Computed values

Within r2SCAN+SOC, RbAu3Se2 (space group P-3m1) is found to have a valence-band spin-splitting energy of 0.00 meV, a spin-splitting parameter α of the valence band of 0.00 eV Å, a CB spin splitting of 0.00 meV and a spin-splitting strength α in the conduction band of 0.00 eV Å.
SrTiO3 (space group P21/m) was studied in r²SCAN, where its shear modulus G equals 33.8 GPa, its elastic modulus (E) equals 88.4 GPa, its Poisson's ratio equals 0.31, its volumetric mass density equals 3.73 g cm⁻³, its inverse volume compressibility equals 69.3 GPa and its universal anisotropy factor AU equals 1.9. In the lab, SrTiO3 (Pm-3m) shows a Young's modulus of 285 GPa, a Poisson's ratio of 0.23, a density of 5.1 g/cm³ and a bulk modulus of 179 GPa. In the lab, SrTiO3 (cubic perovskite, Pm-3m) shows a shear modulus of 117 GPa.
Within r²SCAN, Y6Au5 (space group Immm) is found to have a real part of the dielectric function at 633 nm of -5.5 and an ε2 at 633 nm of 7.6.
Within r2SCAN shifted to the HSE06 gap, Ce2(CN2)NBr (space group Cmmm, No. 65) is found to have a static refractive index n(0) of 2.31, a high-frequency dielectric constant of 5.35, a 589 nm refractive index of 2.83, a long-wavelength refractive-index anisotropy of 0.149, a Δn(589 nm) of 0.700 and a threshold energy for direct absorption of 1 per micrometer of 1.99 eV.